Q: What does HISS+SOC give for Cs₂AuAs (cesium gold arsenide) (Cmcm, No. 63) (at 4 GPa)?
A: The theoretical minimum direct band gap is 1.405 eV.

Q: What does DFT-PBEsol give for SnFBr (P4/nmm, No. 129)?
A: The theoretical energy gap is 1.7 eV.

Q: What does DFT-PBEsol give for Hf3BN (R3m)?
A: The G_H is 61.21 GPa, the aggregate Young's modulus Y (VRH) is 162.7 GPa, the second-order elastic constant C11 is 312.2 GPa, the second-order elastic constant C12 is 99.12 GPa, the second-order elastic constant C13 is 76.36 GPa and the second-order elastic constant C33 is 303.5 GPa.

Task: estimate the rVV10 result for NiGa₂S₄ (nickel gallium sulfide) (C2/m, No. 12) (-4.5% uniaxial strain along [010], other dimensions held).
Answer: highest zone-center phonon frequency of the computed cell 408.6 cm^-1, largest on-site spin moment 1.160 μ_B, total energy per atom referenced to zero strain 16.23 meV per atom and tension-positive uniaxial stress -5.927 GPa

Task: estimate the DFT-HSE06 result for MgSiO₃ post-perovskite (-1% uniaxial strain along [010]).
Answer: theoretical minimum direct band gap 7.101 eV
When unstrained MgSiO3 (enstatite, Pbca) is measured, the band gap is 8.8 eV (300 K, normal-incidence specular reflectance).

Q: What does r2SCAN+D3(BJ)-ATM give for kesterite Ag₂ZnSiS₄ (-0.8% uniaxial strain along [110])?
A: The theoretical energy gap is 2.2 eV.
As measured, unstrained Ag2ZnSiS4 (Pc) has an optical gap of 3.28 eV (at an unstated temperature, by diffuse reflectance spectroscopy).

Task: estimate the DFT-PBEsol result for InGaAl₂N₃As (Cm, No. 8) (remark: without LO-TO splitting).
Answer: ω_max(Γ) 626 cm^-1

Q: What does DFT-PBEsol give for Ba7CaO8 (P-6m2)?
A: The conduction-band effective mass is 0.58 m_0.